Compound & Space group & Case & Method & Remark & Result & measured \\
\hline
K5AuI4 & C2/m & - & DFT (PBEsol) & - & mean clamped-ion dielectric constant 3.135; long-wavelength index of refraction (isotropic average) 1.770 & - \\
ordered KSeTe0.5S0.5P & P1 & - & DFT (PBEsol) & - & mean clamped-ion dielectric constant 5.440; long-wavelength index of refraction (isotropic average) 2.332 & - \\
SnSi2O6 & Ima2 & - & DFT (PBEsol) & - & mean clamped-ion dielectric constant 2.719; long-wavelength index of refraction (isotropic average) 1.649 & - \\
ordered BeZn0.5Cd0.5Se2 & Pm & - & r²SCAN+D3(BJ)-ATM & - & mean clamped-ion dielectric constant 6.080; long-wavelength index of refraction (isotropic average) 2.466 & - \\
CsRbNaAlH6 & F-43m & +0.5% (001) biaxial strain & HLE16 & - & mean clamped-ion dielectric constant 2.890; long-wavelength index of refraction (isotropic average) 1.700; Δn (ne − no) -0.002 & - \\
Cs4OCl2 & I4/mmm & - & DFT (PBEsol) & doubtful & mean clamped-ion dielectric constant 2.794; long-wavelength index of refraction (isotropic average) 1.671 & - \\
Sr4Ti3O10 & I4/mmm & - & r2SCAN meta-GGA & - & mean clamped-ion dielectric constant 5.095; long-wavelength index of refraction (isotropic average) 2.257; Δn (ne − no) -0.039 & electronic permittivity = 4.7 (powder, infrared reflectivity fit) \\
chalcopyrite AgAlSe2 & - & uniaxial ε_[001] = +2%, ε⊥ = 0 & DFT (PBEsol) & doubtful & mean clamped-ion dielectric constant 7.421; long-wavelength index of refraction (isotropic average) 2.724 & unstrained AgAlSe2 (chalcopyrite, I-42d): refractive index = 2.47 \\
BaSr2Y4O9 & R3 & - & GAM & - & mean clamped-ion dielectric constant 3.897; long-wavelength index of refraction (isotropic average) 1.974; Δn (ne − no) 0.016 & - \\
ordered CaHf0.5Zr0.5O3 & C2/m & - & DFT (PBEsol) & - & mean clamped-ion dielectric constant 4.542; long-wavelength index of refraction (isotropic average) 2.131 & - \\
RbScGeCl6 & P312 & - & r2SCAN meta-GGA & - & mean clamped-ion dielectric constant 3.039; long-wavelength index of refraction (isotropic average) 1.743; Δn (ne − no) -0.228 & - \\
ordered Cd0.5Hg0.5S & C2 & +2.4% (010) biaxial strain & r²SCAN+D3(BJ)-ATM & doubtful & mean clamped-ion dielectric constant 7.488; long-wavelength index of refraction (isotropic average) 2.736 & - \\